{"formula": "PrNi2As2", "sg": "P4/nmm", "xc": "r²SCAN", "formation energy [eV atom⁻¹]": -0.89}
{"formula": "ThPa9", "sg": "P4/nmm", "xc": "GGA-PBEsol", "formation energy [eV atom⁻¹]": 0.04}
{"formula": "CaCu4La", "sg": "P6/mmm, no. 191", "xc": "r²SCAN", "formation energy [eV atom⁻¹]": -0.13}
{"formula": "ordered In0.5Al0.5SbO4", "sg": "C2/c, no. 15", "xc": "r²SCAN", "formation energy [eV atom⁻¹]": -2.00}
{"formula": "Cl13Li5Pb2", "sg": "P-1, no. 2", "xc": "r2SCAN+rVV10", "formation energy [eV atom⁻¹]": -1.49}
{"formula": "BiCl6Y", "sg": "R-3, no. 148", "xc": "r2SCAN+rVV10", "formation energy [eV atom⁻¹]": -1.94}
{"formula": "AlBMo MAB phase", "xc": "r²SCAN", "formation energy [eV atom⁻¹]": -0.48, "measured": "formation enthalpy -132 kJ/mol (layered orthorhombic AlBMo, ceramic, 298 K, thermal analysis and calorimetry with literature data for MoB and Al)"}
{"formula": "ZnSO4", "sg": "I-4", "xc": "r²SCAN", "formation energy [eV atom⁻¹]": -1.55, "measured": "ZnSO4 (Pnma): formation enthalpy -978.55 kJ/mol (298 K)"}
{"formula": "Al3C6Zr4", "sg": "R3m, no. 160", "xc": "GGA-PBE", "formation energy [eV atom⁻¹]": -0.58}
{"formula": "CsCl-type InPd", "xc": "r²SCAN", "formation energy [eV atom⁻¹]": -0.56, "measured": "formation enthalpy -122.8 kJ/mol (powder, 320 K, liquid-tin solution calorimetry)"}
{"formula": "La3Sn", "sg": "Pm-3m, no. 221", "xc": "GGA-PBE", "formation energy [eV atom⁻¹]": -0.48}
{"formula": "Na2ThTe3", "sg": "C2/c", "xc": "r2SCAN+rVV10", "formation energy [eV atom⁻¹]": -1.34}
{"formula": "scheelite-type O4SmV", "xc": "r²SCAN", "formation energy [eV atom⁻¹]": -3.26}
{"formula": "CdCl4Li2", "sg": "Pbam, no. 55", "xc": "r2SCAN+rVV10", "formation energy [eV atom⁻¹]": -1.81}
{"formula": "ordered Rb0.5Li0.5ScO2", "sg": "R-3m, no. 166", "xc": "r²SCAN", "formation energy [eV atom⁻¹]": -3.05}
{"formula": "Ga3La2", "sg": "Cmcm, no. 63", "xc": "GGA-PBEsol", "formation energy [eV atom⁻¹]": -0.67}
{"formula": "AcAl6Ba", "sg": "Pmma, no. 51", "xc": "r²SCAN", "formation energy [eV atom⁻¹]": -0.34}
{"formula": "Cu2LuO4Sc", "sg": "Pnnm, no. 58", "case": "spin polarisation off", "xc": "r²SCAN", "formation energy [eV atom⁻¹]": -2.57}
{"formula": "BiRh2Te2", "sg": "P63/mmc, no. 194", "xc": "r²SCAN", "formation energy [eV atom⁻¹]": -0.32}
{"formula": "AsGa", "xc": "r2SCAN+rVV10", "formation energy [eV atom⁻¹]": -0.44, "measured": "formation enthalpy -74 kJ/mol (zincblende)"}
{"formula": "CaHf11N16Rb2", "sg": "P2/m, no. 10", "xc": "r²SCAN", "formation energy [eV atom⁻¹]": -1.65}
{"formula": "Cs2H4Zn", "sg": "Pnma, no. 62", "xc": "r²SCAN", "formation energy [eV atom⁻¹]": -0.34}
{"formula": "GaTe", "sg": "P63/mmc, no. 194", "xc": "r²SCAN", "formation energy [eV atom⁻¹]": -0.44, "measured": "GaTe (C2/m): formation enthalpy -78 kJ/mol (298 K, calorimetry)"}
{"formula": "As2CeCu", "sg": "P4/nmm, no. 129", "xc": "r2SCAN+rVV10", "formation energy [eV atom⁻¹]": -0.96}
{"formula": "Al3LaRu2", "sg": "P6/mmm, no. 191", "xc": "r²SCAN", "formation energy [eV atom⁻¹]": -0.55}
{"formula": "HfI6Na2", "sg": "R-3, no. 148", "xc": "r2SCAN+rVV10", "formation energy [eV atom⁻¹]": -1.23}
{"formula": "YbPd", "sg": "Pm-3m", "xc": "r2SCAN+rVV10", "formation energy [eV atom⁻¹]": -0.83, "measured": "formation enthalpy -132 kJ/mol, or -0.684 eV/atom (Knudsen effusion mass loss and mass spectrometry)"}
{"formula": "CeNa2O3", "sg": "C2/m, no. 12", "xc": "r²SCAN", "formation energy [eV atom⁻¹]": -2.67}
{"formula": "trigonal FOY", "xc": "r2SCAN+D4", "formation energy [eV atom⁻¹]": -4.25, "measured": "formation enthalpy -1235 kJ/mol (powder, 298 K, oxide melt drop solution calorimetry)"}
{"formula": "N4Na2PV", "sg": "I-4, no. 82", "xc": "r²SCAN", "formation energy [eV atom⁻¹]": -0.85}
{"formula": "Ag4MgPdZn4", "sg": "R-3m, no. 166", "xc": "r²SCAN", "formation energy [eV atom⁻¹]": -0.17}
{"formula": "BiRh3Sc2", "sg": "P4/mmm, no. 123", "xc": "r2SCAN+rVV10", "formation energy [eV atom⁻¹]": -0.69}